DFT results

With DFT-PBE, we obtain for the wurtzite zinc selenide(11-20) surface (6.1 Å slab) a calculated energy gap of 2.24 eV. Experimentally, bulk ZnSe (wurtzite, P63mc) has a band gap of 2.83 eV.

Calculations on MgO (magnesium oxide) (P4_2/mnm) with DFT (r2SCAN) yield a calculated energy gap of 4.01 eV. Experiment gives MgO (magnesia, Fm-3m) a band gap of 7.8 eV.

Calculations on the Zn3S2Se(11-20) surface (P3m1) (3.9 Å slab) with GLLB-SC yield a calculated energy gap of 4.74 eV.

Calculations on the FeNiSi4(11-20) surface (R-3m) (5.7 Å slab) with DFT (LDA) (remark: doubtful) yield a calculated energy gap of 0.00 eV.

Calculations on ordered Hf0.75Ti0.25S2 (P-3m1) with GLLB-SC yield a calculated energy gap of 1.10 eV.

With PBE0@PBE, we obtain for a sheet of ordered Mo0.5W0.5Te2 (C2/m) (thickness of 4 layers) a calculated energy gap of 1.93 eV.

Calculations on ordered Ge0.75Si0.25 (P6_3mc) with HSE06@PBE yield a calculated energy gap of 0.62 eV.

With DFT (LDA), we obtain for Mo3Ru (Fm-3m) a calculated energy gap of 0.00 eV. When Mo3Ru (phase not stated) is measured, the band gap is 0 eV (a metal, no gap).

Calculations on the (0001) face of SnO2 (tin dioxide) (P3_221) (6.4 Å slab) with HSE06@PBE yield a calculated energy gap of 2.86 eV. Experimentally, bulk SnO2 (P42/mnm) has a band gap of 3.5 eV (approximate).

With DFT-PBE, we obtain for the c-silicon(111) surface (6.3 Å film with H-terminated surfaces) a calculated energy gap of 1.43 eV. Experiment gives bulk Si (Fd-3m) a band gap of 1.17 eV (indirect).

With DFT-PBE, we obtain for the (100) surface of monoclinic AlNbO4 (C2/m) (17.5 Å film) a calculated energy gap of 3.21 eV.

Calculations on the (0001) surface of alpha-Ga2O3 (R-3c) (9.0 Å film) with PBE0@PBE yield a calculated energy gap of 5.38 eV. Experiment gives bulk Ga2O3 (α, corundum, R-3c) a band gap of 5.1 eV.

With DFT-PBEsol, we obtain for Pb8SnSiGe2 (I4/mmm) a calculated energy gap of 0.00 eV.

Calculations on Cd2Mg3ZnO6 (P1) with HSE06@PBE yield a calculated energy gap of 2.82 eV.

Calculations on HfSSe (P3m1) with GLLB-SC yield a calculated energy gap of 1.30 eV.

Calculations on HfSi4C5 (I-4) with r2SCANh yield a calculated energy gap of 2.66 eV.

Calculations on the ScAl2In3N6(010) surface (C2/m) (14.1 Å slab) with vdW-DF2 yield a calculated energy gap of 0.00 eV.

Calculations on the (11-20) surface of PdPtSbSn (P3m1) (8.2 Å film) with RPBE yield a calculated energy gap of 0.00 eV.

With DFT-PBE, we obtain for the ordered Hg0.5Zn0.5Te(11-20) surface (P3m1) (9.0 Å slab) a calculated energy gap of 1.20 eV.

With PBE0@PBE, we obtain for β-gallium(II) sulfide (P6_3/mmc) a calculated energy gap of 2.92 eV. In experiments on it, the band gap is 2.5 eV.

With mBJ, we obtain for Y3In2Al3N8 (Cm) a calculated energy gap of 2.12 eV.

With WC, we obtain for the (001) surface of rutile MgF2 (P42/mnm) (4.6 Å film) a calculated energy gap of 5.75 eV. Experiment gives bulk MgF2 (P42/mnm) a band gap of 12.4 eV (reflectance).

With DFT-PBEsol, we obtain for the SnPb2Se2Te(100) surface (Immm) (6.5 Å slab) a calculated energy gap of 0.00 eV.

With PBE0@PBE, we obtain for SnSi3O8 (C2/m) a calculated energy gap of 6.22 eV.

Calculations on the baddeleyite-type TaNO(010) surface (7.5 Å slab) with HSE06@PBE yield a calculated energy gap of 1.72 eV. In the lab, bulk TaNO (P21/c) shows a band gap of 2.5 eV (approximate value).

With PBE+D3(BJ), we obtain for a sheet of SnSSe (C2/m) (1 monolayer) a calculated energy gap of 0.85 eV. Experiment gives SnSSe (alloy, P-3m1) a band gap of 1.59 eV (nanostructure, diffuse reflectance).

Calculations on the NaMgAs(101) surface (P4/nmm) (11.2 Å slab) with HSE06@PBE yield a calculated energy gap of 1.07 eV.

With r2SCAN+rVV10, we obtain for the antifluorite rubidium selenide(111) surface (Fm-3m) (18.4 Å slab) a calculated energy gap of 2.14 eV.

Calculations on the (110) surface of ZrPtGe (F-43m) (6.5 Å film) with hybrid DFT (HSE06) yield a calculated energy gap of 0.00 eV.

Calculations on the (10-10) surface of wurtzite GaAs (P63mc) (3.5 Å film) with rSCAN yield a calculated energy gap of 2.06 eV. Experimentally, bulk GaAs (phase not stated) has a band gap of 1.43 eV (E0 gap).

With DFT (r2SCAN), we obtain for B1 silver chloride a calculated energy gap of 1.43 eV. Experimentally, it has a band gap of 3.0 eV.

Calculations on the (100) surface of SrCu2Sb2 (P4/nmm) (9.2 Å film) with vdW-DF yield a calculated energy gap of 0.00 eV. In experiments on bulk SrCu2Sb2 (P4/nmm), the band gap is 0 eV (a metal, no gap).